We ran DFT (PBEsol) on Ti4Ag4Cu4AlGa3 in P-43m and found that its electronic density of states near the Fermi level (within about 0.4 eV) is 0.566 states/eV per atom and its alloy formation enthalpy from the F$\bar{4}$3m parent compounds TiAgCuAl and TiAgCuGa is 0.025 meV/atom.

When an Y$_\text{Nb}$ center in Nb-Au compound NbAu$_2$ in P6/mmm (on 1 of 9 sublattice sites) is calculated with r2SCAN meta-GGA, the electronic density of states near the Fermi level (within about 0.4 eV) is 0.324 states/eV per atom.

We ran r2SCAN+D3(BJ)-ATM+SOC on vanadium tantalum niobium carbide (VTa$_3$NbC$_5$) in R3m and found that its electronic density of states near the Fermi level (within about 0.4 eV) is 0.370 states/eV per atom.

When the U-Ni-Zn compound UNi$_4$Zn in F$\bar{4}$3m is calculated with r2SCAN meta-GGA, the electronic density of states near the Fermi level (within about 0.4 eV) is 1.185 states/eV per atom.

We ran HSE06 hybrid DFT on a V$_\text{Ni}$[0] center (4-fold site) in titanium cobalt nickel silicide (TiCoNi$_2$Si$_2$) in P2$_1$/m (24-atom supercell) and found that its electronic density of states near the Fermi level (within about 0.4 eV) is 0.403 states/eV per atom.

We ran mBEEF on a Ga$_\text{Al}$ center (next to 6 Al and 6 Rh) in Rh-Al compound Rh$_2$Al$_5$ in P6$_3$/mmc (on 1 of 20 sublattice sites) and found that its electronic density of states near the Fermi level (within about 0.4 eV) is 0.172 states/eV per atom.

When a V$_\text{Si}$[0] center (site 1 of 5) in ordered Zr$_{0.25}$Ti$_{0.75}$Si$_{0.875}$Ge$_{0.125}$ in Cm (32-atom supercell) is calculated with DFT-LDA, the electronic density of states near the Fermi level (within about 0.4 eV) is 0.540 states/eV per atom.

We ran HSE12s on Re$_3$SnS$_4$Te$_4$ in R3m and found that its electronic density of states near the Fermi level (within about 0.4 eV) is 0.345 states/eV per atom.

When a Sb$_\text{Se}$ center (next to 3 Mn and 1 Ti) in manganese titanium selenide (Mn$_2$TiSe$_4$) in P1 (on 1 of 20 sublattice sites) is calculated with r2SCAN+rVV10, the electronic density of states near the Fermi level (within about 0.4 eV) is 0.358 states/eV per atom, the spin polarization near E$_F$ is 63.08 %, the net spin magnetic moment per cell is 48.98 μ_B and the maximum local spin moment is 4.446 μ_B.

We ran r2SCAN meta-GGA on a V$_\text{Ir}$[0] center (12-fold site) in yttrium iridium phosphide (Y$_2$Ir$_5$P$_2$) in P4/mmm (36-atom supercell) and found that its electronic density of states near the Fermi level (within about 0.4 eV) is 0.352 states/eV per atom.

We ran HISS on a Hf$_\text{Ta}$ center in Ta-Mo compound Ta$_4$Mo$_5$ in I4/mmm (on 1 of 12 sublattice sites) and found that its electronic density of states near the Fermi level (within about 0.4 eV) is 0.570 states/eV per atom.

When HgCr2Se4 (Fd-3m) is measured, the ordered moment is 3 μB (for Cr, 2 K, saturation magnetization per Cr ion). When mercury chromium selenide (HgCr$_2$Se$_4$) in I4$_1$/amd is calculated with DFT (PBEsol), the electronic density of states near the Fermi level (within about 0.4 eV) is 0.221 states/eV per atom, the spin polarization near E$_F$ is 72.39 % and the maximum local spin moment is 2.911 μ_B.